Simulation summary

Q: What does LAK give for Pd₄Se [P-42₁c]?
A: The density of states within about 0.2 eV of the Fermi level is 0.459 states/eV per atom.

Q: What does vdW-DF3-opt1 give for B1 CdSe (under 2 GPa pressure)?
A: The density of states within about 0.2 eV of the Fermi level is 0.323 states/eV per atom and the mean Fermi velocity is 4.321 10⁵ m/s.

Task: estimate the rev-vdW-DF2 result for GeSnS₃Te [P3m1] (ε_biax = -1.5% in the (0001) plane, all other strains zero).
Answer: density of states within about 0.2 eV of the Fermi level 0.487 states/eV per atom, energy relative to the unstrained cell 3.704 meV/atom and mean in-plane stress, positive in tension -1.625 GPa

Q: What does rVV10 give for Mg₃Cu₂ZnSi₂ [P3m1]?
A: The density of states within about 0.2 eV of the Fermi level is 0.313 states/eV per atom.

Q: What does SCAN+rVV10 give for PbWF6 [P312]?
A: The density of states within about 0.2 eV of the Fermi level is 1.620 states/eV per atom.

Task: estimate the PBEsol result for SrCu₃Si₂ [P6/mmm].
Answer: density of states within about 0.2 eV of the Fermi level 0.372 states/eV per atom, shear modulus (Hill average) 51.42 GPa, Young's modulus (Hill average) 131.3 GPa, elastic constant C11 147.1 GPa, elastic constant C12 61.23 GPa and elastic constant C13 67.92 GPa

Q: What does vdW-DF2 give for MoIrGeSi [P4mm]?
A: The density of states within about 0.2 eV of the Fermi level is 0.586 states/eV per atom and the mean Fermi velocity is 4.805 10⁵ m/s.

Task: estimate the r2SCAN result for BaSrZn2Ge2 [P-3m1].
Answer: density of states within about 0.2 eV of the Fermi level 0.191 states/eV per atom, Drude plasma energy (mean over directions) 1.738 eV, Drude plasma energy (in the basal plane) 2.025 eV, resistivity times mean free path, ρλ (mean over directions) 75.91 10⁻¹⁶ Ω m² and resistivity times mean free path, ρλ (in the basal plane) 59.27 10⁻¹⁶ Ω m²

Task: estimate the MS1 result for BaVN₂ [P4/nmm].
Answer: density of states within about 0.2 eV of the Fermi level 0.635 states/eV per atom

Q: What does PBEsol+D3 give for Mg₂Ga [P-62m] (in the unit cell of Mg₂Si) (remark: doubtful)?
A: The density of states within about 0.2 eV of the Fermi level is 0.509 states/eV per atom.

Q: What does TM give for Nb₃Al₅ [Pmmm]?
A: The density of states within about 0.2 eV of the Fermi level is 0.538 states/eV per atom.

Q: What does r2SCAN give for Ag₂ZnAsS₄ [I-42m]?
A: The density of states within about 0.2 eV of the Fermi level is 0.328 states/eV per atom.

Q: What does MS-PBEl give for BaLi3 [Pmmm]?
A: The density of states within about 0.2 eV of the Fermi level is 0.684 states/eV per atom and the mean Fermi velocity is 4.006 10⁵ m/s.

Q: What does PBEsol give for fcc Ir (-0.8% (111) biaxial strain)?
A: The density of states within about 0.2 eV of the Fermi level is 0.895 states/eV per atom, the mean Fermi velocity is 8.000 10⁵ m/s, the Drude plasma energy (mean over directions) is 10.86 eV, the Drude plasma energy (in the basal plane) is 10.84 eV, the Drude plasma energy (along c) is 10.88 eV and the resistivity times mean free path, ρλ (mean over directions) is 3.665 10⁻¹⁶ Ω m².
When Ir (Fm-3m) is measured, the product of resistivity and mean free path is 3.8 10⁻¹⁶ Ω m² (film, 295 K, by Fuchs' model, Fuchs-Sondheimer fit of resistivity against thickness).

Q: What does PBEsol give for MgRh₂In [Fm-3m]?
A: The density of states within about 0.2 eV of the Fermi level is 0.336 states/eV per atom.

Task: estimate the PBEsol result for MnFeCoSn [Pmmm].
Answer: density of states within about 0.2 eV of the Fermi level 1.003 states/eV per atom, mean Fermi velocity 1.824 10⁵ m/s, spin polarisation near the Fermi level -50.72 %, shear modulus (Hill average) 68.68 GPa, Young's modulus (Hill average) 181.0 GPa and largest spin moment on one atom 2.880 μB